Computed values

BaMg₂Si₂O₇ in C2/c, monoclinic, [100] axis strained uniaxially by +1% / DFT-r2SCAN / lattice constant a: 7.316 Å / lattice constant b: 12.69 Å / lattice constant c: 13.70 Å / density: 3.699 g/cm³ / mean distance to the nearest neighbour: 1.772 Å / shortest distance from Mg to its first shell of neighbours: 1.953 Å; vs measured: BaMg2Si2O7 (C2/c): a = 7.246, b = 12.714, c = 13.748 Å (on the paper's own axes)
YSc2InN4 in Cm / PET-OMat-S (machine-learned potential) (remark: without LO-TO splitting) / highest zone-center phonon: 579 cm⁻¹
Cs₂KHfOF₅ in I4mm, tetragonal / DFT (LDA) / volume: 18 Å³ per atom
TiRuPtZn in F4̄3m, cubic / DFT-PBEsol / density: 12.19 g/cm³ / mean distance to the nearest neighbour: 2.626 Å / lattice constant a: 6.066 Å / mean distance from the Ru site to its 8 nearest neighbours: 2.626 Å
WB₂ in R3̄m, rhombohedral / PET-OMat-S (machine-learned potential) / volume: 10 Å³ per atom; vs measured: WB2 (P6/mmm): volume 8.03 Å³/atom (diffraction)
V₅S₄ in I4/m, tetragonal, [001] axis strained uniaxially by -0.5% / vdW-DF2 / calculated band gap: 0.0 eV
Rb₂CrCl₂Br₂ in I4/mmm, tetragonal, magnetic moments reversed on every other (110) plane / HSEsol / magnetic moment: 0.0 μB per atom
Zr₃IrCoNiAl₃ in P6̄, hexagonal / MS0 (remark: doubtful: it includes the strain energy of another functional's geometry) / formation energy: -0.8 eV per atom
CoAu2CuSn2 in C2/m / DFT-PBEsol / density of states within about 0.4 eV of the Fermi level: 0.641 states/eV per atom / largest spin moment on one atom: 0.907 μB
Ti₂Nb₂AgCu₅ in P4mm, tetragonal / PET-OMat-S (machine-learned potential) / formation energy: 0.0 eV per atom
BeHg4Se3S2 in Imm2, at 1 GPa / SG4 / volume: 24 Å³ per atom
BaBiSe₂F in P4/nmm, tetragonal, [110] axis strained uniaxially by +0.5% / DFT-r2SCAN (remark: doubtful: two programs disagree under PBEsol) / hole mass (harmonic mean over directions): 0.339 m_e